Simulation summary

| Compound | Space group | Case | Theory | Remark | Result | measured |
|---|---|---|---|---|---|---|
| Zr2Al2O7 | Fd-3m | - | DFT-PBEsol | - | average volume per atom 10.9 Å^3/atom | - |
| Ga2AlB2N5 | Cm | - | DFT (LDA) | - | theoretical band gap 2.48 eV | - |
| Ru3Ti | P63/mmc | - | MS0 | doubtful: it includes the strain energy of another functional's geometry | formation energy -0.22 eV per atom | - |
| MgCu2SnTe4 | P-42m | - | DFT-HSE06 | - | theoretical band gap 0.00 eV | - |
| rutile-type ZrO2 | - | +3% biaxial strain in the (001) plane | PET-MAD-S 1.6 (machine-learned potential) | - | elastic strain energy 22.70 meV atom⁻¹; mean in-plane stress (negative in compression) 9.037 GPa | - |
| PtRh2Cr | C2/m | - | BLYP | - | average DOS within approximately ±0.4 eV of the Fermi level 1.120 states/eV per atom; spin polarization near the Fermi level 40.15 %; maximum local spin moment 2.151 Bohr magnetons | - |
| GaHgRbF6 | P312 | - | SCAN | doubtful: it includes the strain energy of another functional's geometry | formation energy -2.48 eV per atom | - |
| Ta2AgLiSe6 | R3 | - | mBJ | - | direction-averaged hole mass mh (harmonic mean) 0.810 m₀ | - |
| IrSiTe | P21/c | - | GAM | doubtful | direction-averaged hole mass mh (harmonic mean) 0.354 m₀ | - |
| La2W4Pb3SiC2 | I4mm | - | DFT-r2SCAN | - | formation energy 0.05 eV per atom | - |
| AlNiMo | Imma | - | DFT-HSE06 | - | theoretical band gap 0.00 eV | - |
| Ag4Cl3Br | I-42m | - | DFT-r2SCAN | without LO-TO splitting | top zone-centre optical mode 195 1/cm | - |
| NbNi2Zn | P4/mmm | - | SCAN | - | average volume per atom 12.7 Å^3/atom | - |
| TiSi3C4 | Pmm2 | +0.5% biaxial strain in the (001) plane | DFT-r2SCAN | - | elastic strain energy 0.604 meV atom⁻¹; mean in-plane stress (negative in compression) 1.747 GPa | - |
| CuNi2Zr | I-4m2 | - | DFT-r2SCAN | - | basal-plane ρλ 12.27 10⁻¹⁶ Ω m²; product of resistivity and electron mean free path along the c direction 32.67 10⁻¹⁶ Ω m² | - |
| GaZnMgAgS4 | I-4 | - | DD-RSH-CAM | - | theoretical band gap 3.69 eV | - |
| Al2Ga4Sb3As3 | P-4m2 | - | DFT-PBEsol | - | formation energy -0.20 eV per atom | - |
| ordered Ga0.75In0.25P0.75Sb0.25 | Amm2 | - | WC | - | average volume per atom 23.6 Å^3/atom | - |
| GeO2 | Pna21 | - | DFT (LDA) | - | theoretical lowest direct band-gap energy E_dir 3.736 eV | GeO2 (rutile, P42/mnm): band gap = 4.68 eV (10 K, optical absorption) |
| Al3In4As2P5 | R3m | - | vdW-DF | - | direction-averaged hole mass mh (harmonic mean) 0.229 m₀ | - |
| ordered PbS0.4Se0.6 | I4/mmm | - | BEEF-vdW | - | direction-averaged hole mass mh (harmonic mean) 0.170 m₀ | - |
| ordered Mg0.75Cd0.25O | Pmmm | - | WC | - | theoretical lowest direct band-gap energy E_dir 2.666 eV | - |
| ordered Cs0.5Rb0.5NaSe | P4mm | - | DFT (LDA) | - | compression modulus 26 GPa | - |
| MgAl2Si2 | P-3m1 | - | PET-OMAD-S (machine-learned potential) | - | formation energy -0.01 eV per atom | - |